Computed values

With optB88-vdW, we obtain for LaYSi [I4/mmm, no. 139] (remark: doubtful: it includes the strain energy of another functional's geometry) a formation energy of -0.55 eV per atom.

With PET-OMAD-S (machine-learned potential), we obtain for Au₃In [Pmmn, no. 59] a formation energy of -0.13 eV per atom.

With LDA, we obtain for zincblende InP (remark: doubtful: it includes the strain energy of another functional's geometry) a formation energy of -0.21 eV per atom. As measured, it has a formation enthalpy of -88.7 kJ/mol (298 K).

With PET-MAD-S 1.6 (machine-learned potential), we obtain for In₄PAs₃ [Cm, no. 8] a formation energy of -0.38 eV per atom.

Calculations on AuNiSn [I4/mmm, no. 139] with r2SCAN yield a formation energy of -0.08 eV per atom.

With PBEsol, we obtain for Ag₅CuSn₂ [Pm, no. 6] a formation energy of -0.01 eV per atom.

Calculations on ReSTe [F-43m] with LAK (remark: doubtful: it includes the strain energy of another functional's geometry) yield a formation energy of -0.38 eV per atom.

Calculations on YLuSe₂F₂ [R3̄m, no. 166] with r2SCAN+SOC (remark: doubtful: it includes the strain energy of another functional's geometry) yield a formation energy of -3.16 eV per atom.

With MACE-MPA-0 (machine-learned potential), we obtain for Cs₂Ni₃P₂I₂ [Fmm2, no. 42] (remark: doubtful: it relaxed to a cell whose proportions differ from the given one's by over 8%) a formation energy of -0.51 eV per atom.

Calculations on TaTiV₂Si₈ [C222, no. 21] with PBEsol yield a formation energy of -0.57 eV per atom.

With PET-OMat-S (machine-learned potential), we obtain for YAlIn2N4 [Cmmm] a formation energy of -0.52 eV per atom.

With MACE-MPA-0 (machine-learned potential), we obtain for HgAs₂O₆ [P3̄1m, no. 162] a formation energy of -1.18 eV per atom.

With PBEsol, we obtain for Ca₄InAuN₂ [Amm2, no. 38] a formation energy of -0.78 eV per atom.

Calculations on Mg₂SiGeO₆ [R3, no. 146] with MACE-MPA-0 (machine-learned potential) yield a formation energy of -2.49 eV per atom.

Calculations on HfTiO₄ [P2₁, no. 4] with PBE yield a formation energy of -3.26 eV per atom. When HfTiO4 (orthorhombic alpha-PbO2 type, disordered, Pbcn) is measured, the formation enthalpy is -2034 kJ/mol (powder, 298 K, oxide-melt solution calorimetry with tabulated oxide enthalpies).

With LDA, we obtain for Y₂InGaO₆ [R3, no. 146] a formation energy of -2.91 eV per atom.

With AM05, we obtain for InGaAl₂O₆ [R32, no. 155] (remark: doubtful: it includes the strain energy of another functional's geometry) a formation energy of -2.25 eV per atom.

Calculations on wurtzite AlSb with r2SCAN yield a formation energy of -0.25 eV per atom. As measured, AlSb (F-43m) has a formation enthalpy of -50.4 kJ/mol, or -0.2612 eV/atom (298 K, tabulated standard enthalpy).

With PET-OMat-S (machine-learned potential), we obtain for Fe₃CoPdNi [Cm, no. 8] a formation energy of 0.00 eV per atom.

Calculations on Hg₂STe [R3m, no. 160] with PET-MAD-S 1.6 (machine-learned potential) yield a formation energy of -0.18 eV per atom.

With WC, we obtain for NaCu₄S₄ [P3̄m1, no. 164] (remark: doubtful: it includes the strain energy of another functional's geometry) a formation energy of -0.40 eV per atom.

With PBEsol, we obtain for Ca₃Ag₃As₂P [P6̄2m, no. 189] a formation energy of -0.81 eV per atom.

With LDA, we obtain for Nb₄C₅ [I4/m, no. 87] (remark: doubtful: it includes the strain energy of another functional's geometry) a formation energy of -0.02 eV per atom.

Calculations on Y8Bi3SbS6 [P-6m2] with PBEsol yield a formation energy of -1.49 eV per atom.